Computed values

yttrium tantalum oxide YTaO4 (No. 4), Y-site Hf, substitution level 1/4 by PBE => calculated widest band gap in the vicinity of the Fermi level 3.410 eV, calculated HOMO-LUMO energy gap ΔEHL 0.000 eV; vs experimental value: undoped YTaO4 (phase not stated): optical gap = 5.2 eV (luminescence excitation spectrum)
SSeTa, S-site As in a sheet, substitution level 1/12 by PBEsol => energy of substitution 1.7 eV
NbSnTe4 (P2/m) by PBE+D3(BJ) => electronic density of states near the Fermi level (within about 0.4 eV) 0.514 states/eV per atom
ThCr2Si2-type As2BaPd2 by PW91 => electronic density of states near the Fermi level (within about 0.2 eV) 0.447 states/eV per atom
zirconium nickel arsenide ZrNi4As2 (No. 136), (001) facet, 5.6 Å thick layer by WC => electronic density of states near the Fermi level (within about 0.2 eV) 0.881 states/eV per atom
α-GeSe (No. 62), 2D sheet, 3 layers thick by rev-vdW-DF2 => conduction band minimum below the vacuum level 3.8 eV; vs experimental value: GeSe (Pnma): electron affinity = 4.27 eV (ionisation energy less the band gap)
LiAlSe2 (I-42d) by RPBE => volume 25 Å3/atom
tantalum vanadium carbide Ta4VC5 (No. 166), C-site P (site 1 of 3), doped with 20% phosphorus by PBE => length of lattice vector a 3.148 Å, c lattice constant 41.22 Å, doped-site bond distance d_avg, averaged over the 6 nearest neighbours 2.633 Å, change in average atomic volume 8.981 %